PBEsol+SOC predicts that a Sb atom occupying a Se lattice site (Sb$_{Se}$) (next to 4 Cd) in magnesium cadmium selenide (MgCd$_{4}$Se$_{5}$) [I$\bar{4}$] (1 out of 15) (remark: doubtful: the moment doesn't fit the electron count, so bands are partly filled on this k-mesh) has a total spin magnetic moment of the cell of 0.638 μ_B, a largest local magnetic moment (spin contribution) of 0.125 μ_B and a magnitude of the largest atomic orbital magnetic moment of 0.014 μ_B.

mBEEF gives a neutral In vacancy in AuAg5In2 [Pbam] (32-atom cell) a density of electronic states g(E) within roughly 0.4 eV on either side of the Fermi level of 0.281 states/eV per atom.

BEEF-vdW predicts that intermetallic La$_{3}$Ag$_{2}$NiGa$_{3}$ [P$\bar{6}$2m] has a volume of 23 A^3/atom.

In the lab, FeAsSe (P21/c) shows a band gap of 0.6 eV (Arrhenius slope of resistivity). HSE gives FeAsSe [P2$_{1}$/c] a computed band gap of 1.1 eV.